With r2SCAN meta-GGA, we obtain for a neutral N vacancy (next to 2 Hf and 3 Zr) in Hf4N8Zr3 (space group C2/m, #12) (cell size N_atoms = 30) a density of states within about 0.4 eV of the Fermi level of 0.225 states/eV per atom.

With vdW-DF3-opt2, we obtain for the AlRu4Ti5 (101) surface (space group P4/mmm, #123) (12.0 Å slab) a density of states within about 0.2 eV of the Fermi level of 0.625 states/eV per atom.

With HSE06 hybrid DFT, we obtain for a neutral Al vacancy (site 1 of 3) in Ga4Al3As6Sb (space group Cm) (56-atom cell) (remark: doubtful) a calculated widest gap near the Fermi level of 0.608 eV.

With MS-PBEl, we obtain for an isolated sheet of As2STe2 (space group R-3m, #166) (number of layers: 3) a calculated band gap of 0.79 eV.

With r2SCAN meta-GGA, we obtain for Bi-site Sb (next to 6 Hf) in Bi2Hf3P2Zr (space group P3m1, #156) (with 25% antimony) a lattice constant a of 3.838 Å, a lattice constant c of 13.34 Å, a mean distance from the doped site to its 6 nearest neighbours of 2.931 Å and a change in volume per atom of -0.826 %.

With OFR2, we obtain for AsFeMn2 (space group F-43m, #216) (remark: doubtful: it includes the strain energy of another functional's geometry) a formation energy of -0.07 eV/atom.

With r²SCAN+rVV10, we obtain for the CuK2Se4V (100) surface (space group Fddd, #70) (6.9 Å slab) (remark: doubtful: the run may have ended in a false, metastable or unconverged electronic or spin state) a work function of 4.08 eV.

With WC, we obtain for CuGe2Mg3Y3 (space group P-62m, #189) (remark: doubtful) a density of states within about 0.2 eV of the Fermi level of 0.291 states/eV per atom.

Calculations on BaO6Sr5 (space group C2/m, #12) with DFT (PBEsol) yield a lowest optical phonon at the zone centre (negative if imaginary) of 90.54 cm⁻¹.

Calculations on the Ge2N4Si (010) surface (space group P2_1/m, #11) (7.6 Å slab) with HSE06@PBE yield a calculated band gap of 2.26 eV.

Calculations on SrRh2Sn2 (space group Cmme) with HSEsol yield a density of states within about 0.4 eV of the Fermi level of 0.432 states/eV per atom.

Calculations on Co2CuNb (space group Fm-3m, #225) with DFT (PBEsol) yield a density of states within about 0.4 eV of the Fermi level of 0.597 states/eV per atom.

Calculations on the O2Sc (010) surface (space group C2/m, #12) (6.7 Å slab) with r²SCAN+D3(BJ) yield a surface energy of 1.76 J/m2.

With DFT (PBEsol), we obtain for Bi3KZn4 (space group R-3m, #166) a volume of 27.9 Å³/atom.

Calculations on an isolated sheet of NbS8W3 (space group Pm, #6) (number of layers: 2) with rev-vdW-DF2 yield a density of states within about 0.2 eV of the Fermi level of 0.284 states/eV per atom.

With optB88-vdW, we obtain for a neutral Sn interstitial in TiSnTaS6 (space group Cm) (27-atom cell) a density of states within about 0.4 eV of the Fermi level of 0.418 states/eV per atom.

With PET-OMat-S+D3(BJ) (machine-learned potential), we obtain for Ga-site Pb (site 1 of 8) in Ga8S3Se4Te (space group P3m1, #156) (1 of 24 replaced) a substitution energy of 1.40 eV.

Calculations on the (10-10) surface of W2Co3Ni3 (space group R32) (3.9 Å film) with WC (remark: doubtful: it includes the strain energy of another functional's geometry) yield a surface energy of 3.31 J/m2.

Calculations on Ru-site Cu in Mn4RuTa (space group F-43m, #216) (1 of 4 replaced) with MS-PBEl (remark: doubtful: the average over energy may be far from the value at the Fermi level itself, and can even change the other way) yield a density of states within about 0.4 eV of the Fermi level of 1.142 states/eV per atom.

With HSE06 hybrid DFT, we obtain for Rh substituting for Y in M-YTaO4 (space group C2/c) (1 in 4) a lattice constant a of 6.923 Å, a lattice constant b of 10.94 Å, a lattice constant c of 4.975 Å, a mean distance from the doped site to its 8 nearest neighbours of 2.364 Å and a change in volume per atom of -2.194 %.

Calculations on Ir4Pt2Al3Co3 (space group I4/mmm) with PBEsol+SOC yield a density of states within about 0.4 eV of the Fermi level of 0.989 states/eV per atom, a largest spin moment on one atom of 1.582 μB and a largest orbital moment on one atom, in size of 0.097 μB.

Calculations on neutral interstitial Mg in MgPb3S4 (space group C2/m, #12) (relative to the pure elements, supercell of 48 atoms) with HSE06 hybrid DFT (remark: doubtful: it includes the strain energy of another functional's geometry) yield a formation energy of 1.25 eV.

With HSE06 hybrid DFT, we obtain for Si-site Al in ordered FeGe0.5Si0.5 (space group P4/mmm, #123) (1 of 8 replaced) (remark: doubtful: it includes the strain energy of another functional's geometry) a substitution energy of -0.55 eV.

As measured, CaUO4 (R-3m) has a = 3.877 Å (powder X-ray diffraction) and a density of 7.45 g/cm³. With r2SCAN meta-GGA, we obtain for CaUO4 (space group R-3m) a lattice constant a of 3.874 Å, a lattice constant c of 17.62 Å, a density of 7.443 g/cm³, a mean distance to the nearest neighbour of 2.151 Å and a mean distance from Ca to its 8 nearest neighbours of 2.432 Å.